Simulation summary

1. Mg3Zn2CdO6 in P31m: PBE+D3 (remark: doubtful: it includes the strain energy of another functional's geometry) formation energy -1.93 eV/atom
2. FeSe in P4/nmm, sheet, 4 layers: DFT (LDA) (remark: doubtful) work function 4.61 eV [measured: FeSe (P4/nmm): work function = 5.05 eV (on the (001) face, by laser photoemission, on a cleaved crystal)]
3. TaNbCN in P3m1, P substitutional on C (PC), 1 in 9: SCAN density of states within about 0.4 eV of the Fermi level 0.365 states/eV per atom
4. NaZnAs in P4/nmm, under +2.25% of biaxial strain in the (001) plane: LDA (VWN) calculated widest gap near the Fermi level 0.229 eV, calculated gap between filled and empty levels 0.229 eV
5. Ga3Al3As3SbP2 in P31m: DFT-PBEsol (remark: doubtful) static dielectric constant 13.1
6. ordered Sn1.5Ge1.5N4 in P-6, Bi substitutional on Sn (BiSn), 1 in 6: DFT-PBEsol lattice constant a 8.425 Å, lattice constant c 3.258 Å, mean distance from the doped site to its 4 nearest neighbours 2.177 Å, change in volume per atom 1.178 %
7. ordered AlP0.5As0.5(11-20) surface in R3m, 11.8 Å film: vdW-DF-cx calculated band gap 1.06 eV
8. PtCuAl4(11-20) surface in R-3m, 6.2 Å film: DFT-PBE (remark: doubtful: it includes the strain energy of another functional's geometry) surface energy 1.42 J/m2
9. Pb2Sn4S3Se3 in Pm: DFT-PBEsol calculated gap between filled and empty levels 0.063 eV
10. In2GaSeS3 in P3m1, 2D slab, 1 layer: r²SCAN+rVV10 (remark: doubtful) work function 4.30 eV
11. bismuth telluride (Bi2Te3) in R-3m, 2D slab, 1 layer: AM05 ionization potential 5.31 eV [measured: Bi2Te3 (R-3m): ionisation energy = 5.3 eV (photoemission threshold)]
12. InScZnO4(11-20) surface in R3m, 8.5 Å film: DFT-PBE (remark: doubtful: it includes the strain energy of another functional's geometry) surface energy 1.15 J/m2
13. ordered Mg0.25Cd0.75O in P-43m: PBE+D3(BJ) formation energy -1.43 eV/atom
14. PdAgCuIn(11-20) surface in P3m1, 4.6 Å film: PET-OMat-S (machine-learned potential) surface energy 0.81 J/m2
15. VTiSi2 in Pmmm: DFT-PBE density of states within about 0.4 eV of the Fermi level 0.707 states/eV per atom
16. A7 antimony(11-20) surface, 6.6 Å film: PBEsol+D3(BJ) ionization potential 4.62 eV